DFT results

AgAlS2 (silver thioaluminate) (P3m1), uniaxial strain ε = -0.5% along [11-20] by PBEsol → average volume per atom 18 Å3/atom [lab value: unstrained AgAlS2 (P3m1): volume = 18.14 Å³/atom (diffraction)]
FeCo5Li2 (I4/mmm) by PBEsol+DMFT → largest persistent d-electron local moment in the paramagnet 2.042 μB, largest instantaneous d-shell moment m_inst 2.462 μB
ZrNbSnS6 (Cm) by r2SCAN+D3(BJ) → average volume per atom 22 Å3/atom
CaGa2S4 (calcium gallium sulfide) (I4/m) by PET-MAD-S 1.6 (machine-learned potential) → average volume per atom 24 Å3/atom [lab value: CaGa2S4 (P21/c): volume = 22.55 Å³/atom (270 K, diffraction)]
Ni10AlGaAs2 (I4/mmm) by SCAN (remark: doubtful: it includes the strain energy of another functional's geometry) → formation energy -0.4 eV per atom
Ti2MoPt (P4/mmm) by optB88-vdW → formation energy -0.7 eV per atom
ScIrCoSn (F-43m) by PBEsol+SOC → density of states N(E) averaged over approximately EF ± 0.2 eV 0.342 states/eV per atom, maximum spin magnetic moment on a single atom 1.013 μB, magnitude of the largest atomic orbital magnetic moment 0.023 μB
PbMgS2 (Pmmn) by PBEsol → formation energy -0.9 eV per atom
Ga2Sn4BiAs (Aem2), under biaxial strain of +3.6% in the (001) plane by LDA → density of states N(E) averaged over approximately EF ± 0.4 eV 0.196 states/eV per atom
Cd4Pb3S6Se (R3m) by HSE06 → computed energy gap 1.3 eV
PbBeZn2Te4 (P3m1) by r2SCAN → formation energy -0.4 eV per atom
Ba2AlNbO6 (barium aluminum niobate) (Fm-3m) by r2SCAN (remark: doubtful) → hole effective mass mh* harmonically averaged over directions 1.231 m₀
WRu2Pt (Amm2), -1% biaxial strain in the (001) plane by r2SCAN → longest W bond length in the first coordination shell 2.960 angstrom, out-of-plane strain normal to (001) 1.004 %
Sn7Ge5Pb2 (Cm) by r2SCAN → density of states N(E) averaged over approximately EF ± 0.4 eV 0.100 states/eV per atom
Cu2HgTiS4 (I-42m), +2.25% uniaxial strain along [100], other dimensions held by PBE0 → computed energy gap 1.9 eV
Ga3B2SbN3As3 (P31m), external pressure of 3 GPa by PBEsol → average volume per atom 14 Å3/atom
SrGe2Te3 (Immm) by HSE06 → computed lowest direct bandgap 1.261 eV
Fe7Ni (Fm-3m) by OFR2 (remark: not the ground state; doubtful: it includes the strain energy of another functional's geometry) → formation energy 0.1 eV per atom
PbHg4S5 (I4/mmm), in the PbCd4S5 lattice by r2SCAN → density of states N(E) averaged over approximately EF ± 0.2 eV 0.241 states/eV per atom
CaMg2Pt (Cmcm) by HSE06 (remark: doubtful: it includes the strain energy of another functional's geometry) → formation energy -0.7 eV per atom
Ag3AsO3 (R3c) by LDA → hole effective mass mh* harmonically averaged over directions 1.243 m₀
NaAlSiS4 (I-4), in the AgAlSiS4 lattice by r2SCAN → computed lowest direct bandgap 4.310 eV
beta-GaSe (P63/mmc), +0.5% uniaxial strain along [0001] by LDA → computed energy gap 0.8 eV [lab value: unstrained GaSe (P63/mmc): band gap = 2.01 eV (295 K, photoluminescence peak)]
AgHS (Aem2) by LDA → hole effective mass mh* harmonically averaged over directions 0.489 m₀
V2Se3 (P-31c) by MS1 → density of states N(E) averaged over approximately EF ± 0.4 eV 0.340 states/eV per atom, DOS spin polarization near EF 96.66 %, maximum spin magnetic moment on a single atom 2.055 μB
Cr2Te2BrI (Pmm2), ferromagnetic by r2SCAN+rVV10 → net spin moment 1.0 μ_B/atom
Sr4CuAg3Zn2 (Cm), under biaxial strain of +1% in the (001) plane by SG4 → density of states N(E) averaged over approximately EF ± 0.2 eV 0.519 states/eV per atom
VPd3 (P63/mmc), +1.5% biaxial strain in the (0001) plane by PBEsol+DMFT → largest persistent d-electron local moment in the paramagnet 1.431 μB, largest instantaneous d-shell moment m_inst 2.324 μB, mass enhancement m*/m 2.260
Zr4MoN5 (R-3m) by r2SCAN → crystallographic density Dx 7.556 g/cm³, mean nearest-neighbour distance 2.257 angstrom, lattice parameter along the a axis 3.233 angstrom, c 38.68 angstrom, average Mo-site bond length (6 nearest neighbors) 2.225 angstrom
TaCo2Pd (Pmmn) by PBEsol → density of states N(E) averaged over approximately EF ± 0.2 eV 0.951 states/eV per atom, DOS spin polarization near EF -46.09 %, maximum spin magnetic moment on a single atom 0.477 μB
Ta2Co2Al (P4/mbm), +3% biaxial strain in the (001) plane, other dimensions held by MS-B86bl (remark: doubtful: the k-mesh, or the interpolation on it, may be too coarse) → density of states N(E) averaged over approximately EF ± 0.2 eV 0.708 states/eV per atom
ZrTa2Ti3Ge2Si (Amm2) by optB86b-vdW → reflectivity at 589 nm 58.85 %, n at 589 nm 2.753, imaginary part of the refractive index at 589 nm 3.561, n at 193 nm 2.023, imaginary part of the refractive index at 193 nm 2.333